Computed values

We ran r²SCAN on Ag16Cu8NiO32P7 [P1] and found that its volume is 12.7 Å³/atom.
We ran r2SCAN+rVV10 on Bi3Cd2Sr2 [C2/m] and found that its volume is 32.6 Å³/atom.
When Ti3Ge [I-4] is calculated with r2SCAN+rVV10, the volume is 16.6 Å³/atom.
We ran HSE06 on Mg2TeO5 [Cmcm] and found that its volume is 12.1 Å³/atom.
When tetragonal PdS is calculated with r2SCAN+rVV10, the volume is 17.2 Å³/atom. Experiment gives PdS (P42/m) a volume of 17.08 Å³/atom (diffraction).
We ran r²SCAN on Al2Pd3 [Pnma] and found that its volume is 14.3 Å³/atom.
When SnCuZr [Pnma] is calculated with r²SCAN, the volume is 18.6 Å³/atom.
We ran r²SCAN on Ti3C2 [C2/m] and found that its volume is 12.1 Å³/atom.
We ran r²SCAN on Sc2Rh3Sn [P-3m1] and found that its volume is 16.4 Å³/atom.
We ran r2SCAN+rVV10 on Tm2BaTe4 [Pnma] and found that its volume is 34.4 Å³/atom. As measured, it has a volume of 34.16 Å³/atom (diffraction).
We ran r2SCAN+rVV10 on CuPtBa2 [Amm2] and found that its volume is 29.9 Å³/atom.
When AgCu4Pr [F-43m] is calculated with r²SCAN, the volume is 15.7 Å³/atom.
We ran r²SCAN on Cu3TaSe3S [R3m] and found that its volume is 22.2 Å³/atom.
We ran r²SCAN on Ni2Ga3 [P-3m1] and found that its volume is 13.6 Å³/atom. Experimentally, it has a volume of 13.89 Å³/atom (diffraction).
When MoTa18Ge11 [C2] is calculated with r²SCAN, the volume is 16.6 Å³/atom.
When Ba15VGe16Si16 [P1] is calculated with r²SCAN, the volume is 26.2 Å³/atom.
We ran r²SCAN on NpSc6O12 [R-3] and found that its volume is 11.8 Å³/atom.
We ran r2SCAN+rVV10 on SiTeS [C2/m] and found that its volume is 29.9 Å³/atom.
When HfBiSrKO6 [F-43m] is calculated with HSE06, the volume is 14.1 Å³/atom.
We ran r2SCAN+rVV10 on CuHoSeS [P3m1] and found that its volume is 21.2 Å³/atom.
We ran r²SCAN on Pb2CdGd [P4/mmm] and found that its volume is 26.8 Å³/atom.
We ran r2SCANh on BeCd4Te5 [I-4] and found that its volume is 32.0 Å³/atom.
We ran r²SCAN on Mg6Ge2Si [Immm] and found that its volume is 21.3 Å³/atom.
When SrSbO2Cl [Cmcm] is calculated with r2SCAN+rVV10, the volume is 18.4 Å³/atom.
When ZrTe3 [P21/m] is calculated with r2SCAN+rVV10, the volume is 29.6 Å³/atom. As measured, ZrTe3 (P21/m) has a volume of 28.95 Å³/atom (293 K, diffraction).
When MgZnS2 [Pna21] is calculated with r2SCAN+rVV10, the volume is 20.9 Å³/atom.
When SnBi2Te4 [R-3m] is calculated with HSE06+D3, the volume is 31.9 Å³/atom.
We ran r2SCAN+rVV10 on antifluorite Li2Se and found that its volume is 17.7 Å³/atom. Experimentally, it has a volume of 18.05 Å³/atom (diffraction).
We ran r²SCAN on NiV12 [R-3m] and found that its volume is 13.5 Å³/atom.
We ran HSE06+D3 on chalcopyrite CuBSe2 [I-42d] and found that its volume is 16.3 Å³/atom.
When Ru15B24P [P3m1] is calculated with r²SCAN, the volume is 9.4 Å³/atom.
We ran r2SCAN+rVV10 on Hg7As4Br6 [Pa-3] (no spin) and found that its volume is 28.1 Å³/atom.